* PdAgAuIn (P3m1): PBE density 11.76 g/cm³, mean distance to the nearest neighbour 2.813 Å, lattice constant a 3.101 Å, lattice constant c 8.920 Å, mean distance from the Au site to its 12 nearest neighbours 3.010 Å
* tetragonal BaLaAlO4 (I4mm, no. 107): PBEsol (remark: without LO-TO splitting) highest zone-center phonon frequency 597 cm⁻¹
* monoclinic Ti6TaVC4 (Cm, no. 8): r2SCAN formation energy -0.72 eV per atom
* orthorhombic Ca3Mn2O7 (Cmc21, no. 36): r2SCAN mean electron effective mass 0.64 electron masses
* rhombohedral BaYbPBr (R3m, no. 160), uniaxially strained by -2.4% along [0001]: PET-OMat-S (machine-learned potential) (remark: doubtful: it relaxed to a cell whose proportions differ from the given one's by over 8%) volume 29.0 Å³ per atom
* rhombohedral K5CuSb2 (R-3m, no. 166), (0001) in-plane biaxial strain of +2.4%: LDA energy relative to the unstrained cell 6.133 meV/atom, mean in-plane stress, positive in tension 1.185 GPa
* rhombohedral In4GaP3Sb2 (R3m, no. 160), (0001) in-plane biaxial strain of +1.5%: PET-MAD-S 1.6 (machine-learned potential) energy relative to the unstrained cell 3.808 meV/atom, mean in-plane stress, positive in tension 1.450 GPa
* BaIrAgIn2 (I4mm), +1% uniaxial strain along [110], other dimensions held: PBEsol density of states within about 0.2 eV of the Fermi level 0.584 states/eV per atom, energy relative to the unstrained cell 0.441 meV/atom, uniaxial stress, positive in tension 0.744 GPa
* orthorhombic Ce2HfO6 (Immm, no. 71): PBEsol longest distance from O to its first shell of neighbours 2.819 Å
* orthorhombic In4PAs3 (Pmm2, no. 25), (001) in-plane biaxial strain of -1.2%: PET-MAD-S 1.6 (machine-learned potential) volume 27.4 Å³ per atom
* hexagonal Na2PbSnO4 (P-6m2, no. 187): revTPSS density of states within about 0.2 eV of the Fermi level 0.107 states/eV per atom
* tetragonal Ba2RuNbO6 (P4/mmm, no. 123): PBE (remark: doubtful) spin polarisation near the Fermi level -38.63 %
* tetragonal K2TaNbO6 (P4/mmm, no. 123), (110) in-plane biaxial strain of -0.5%: HSE06@PBE theoretical smallest direct gap 3.870 eV
* CsGaO2 (Fd-3m), at 5 GPa: LDA volume 17.4 Å³ per atom
* tetragonal WNbC2 (P4/mmm, no. 123), using the TaNbC2 cell parameters: PBEsol density of states within about 0.2 eV of the Fermi level 0.424 states/eV per atom, mean Fermi velocity 7.819 10⁵ m/s, shear modulus (Hill average) 184.0 GPa, Young's modulus (Hill average) 459.4 GPa, elastic constant C11 527.2 GPa, elastic constant C12 253.8 GPa
* cristobalite-like boron phosphate: MACE-MPA-0+D3(BJ) (machine-learned potential) volume 10.6 Å³ per atom [measured: volume 10.38 Å³/atom (diffraction)]